Calculated properties

ordered CuIn₀.₅Al₀.₅SSe (#1), at 6 GPa / hybrid DFT (HSE06) / computed minimum direct band gap: 2.079 eV / directional harmonic mean hole mass ⟨1/m_h*⟩⁻¹: 0.471 m_e
Lu3CuO6 (P-1), +1.5% uniaxial strain along [010] / PBEsol+DMFT / largest local d moment surviving at long times in the paramagnet: 0.000 μ_B / instantaneous d-shell moment (maximum over sites): 0.812 μ_B
silver thioaluminate (#156) / DFT-PBEsol / atomic volume: 18 Å³/atom [lab value: volume 18.14 Å³/atom (diffraction)]
Ag8Ge (I4/mmm) / PET-OMAD-S (machine-learned potential) / bulk modulus B_0: 106 GPa
Al₆Te₂Se₃S (#156), ε_biax = +2% in the (0001) plane / rev-vdW-DF2 / atomic volume: 27 Å³/atom
Si4GeSn3 (P3m1), -0.8% biaxial strain in the (0001) plane / DFT-PBEsol / atomic volume: 25 Å³/atom
ZrCo2Sb2 (P-3m1), at 3 GPa / vdW-DF3-opt2 / atomic volume: 18 Å³/atom
MgLaLuO₄ (#39) / SevenNet-l3i5+D3(BJ) (machine-learned potential) / atomic volume: 13 Å³/atom
InGa₂Al₃N₆ (#156), under biaxial strain of -2.25% in the (0001) plane, other dimensions fixed / DFT-PBEsol (remark: without LO-TO splitting) / top zone-centre optical mode: 864 cm⁻¹
ordered Hf₀.₂₅Ti₀.₇₅O₂ (#12) / DFT-PBEsol / atomic volume: 11 Å³/atom
Ti₂FeNi₉ (#123) / PBEsol+DMFT / largest local d moment surviving at long times in the paramagnet: 2.661 μ_B / instantaneous d-shell moment (maximum over sites): 2.836 μ_B
ordered Mg₀.₅Cd₀.₂₅Hg₀.₂₅Te (#82), ε_biax = -3% in the (001) plane / hybrid DFT (HSE06) / computed E_gap: 1.9 eV
HfSn4Se10 (P-3m1), +1% biaxial strain in the (0001) plane, other dimensions held / r2SCAN+D3(BJ) / directional harmonic mean hole mass ⟨1/m_h*⟩⁻¹: 0.832 m_e / elastic strain energy: 2.169 meV atom⁻¹ / ⟨σ_∥⟩ (tension positive): 1.367 GPa
Hf₃IrAu₂Al₃ (#189) / PET-OMat-S (machine-learned potential) (remark: without LO-TO splitting) / top zone-centre optical mode: 352 cm⁻¹
Co5Ni2 (C2/m) / DFT-PBEsol / atomic volume: 10 Å³/atom
Hg₃SiS₂F₆ (#164) / DD-r2SCANH / computed minimum direct band gap: 5.905 eV
Mg₃Al₂SiO₈ (#8), under biaxial strain of +1% in the (010) plane, other dimensions fixed / hybrid DFT (HSE06) / computed E_gap: 5.2 eV
Cs₂NaGaBr₆ (#225) / hybrid DFT (HSE06) / computed minimum direct band gap: 2.718 eV
RbTlSc₂Se₄ (#187) / GAM (remark: without LO-TO splitting) / top zone-centre optical mode: 258 cm⁻¹
Mg₄CoPd₂Ag (#166) / DFT (r2SCAN) (remark: not the ground state) / atomic volume: 16 Å³/atom
KBiHf2O6 (R3) / HSE06+BSE / median optical transition energy: 7.156 eV
epsilon-Ag3Sn (Pmmn), +1.5% shear strain between [010] and [001] / OFR2 / density of states within about 0.2 eV of the Fermi energy: 0.285 states/eV per atom
Ti2FeN (P63/mmc) / hybrid DFT (HSE06) / computed E_gap: 0.0 eV
Y₄LuP₅ (#87) / DFT (r2SCAN) / unit-cell parameter a: 8.936 angstrom / unit-cell parameter c: 5.653 angstrom / crystal density: 5.043 g/cm3 / mean nearest-neighbour distance: 2.808 angstrom / distance from phosphorus to the closest atom in its first coordination shell: 2.795 angstrom / maximum distance from P to its first-shell neighbors: 2.850 angstrom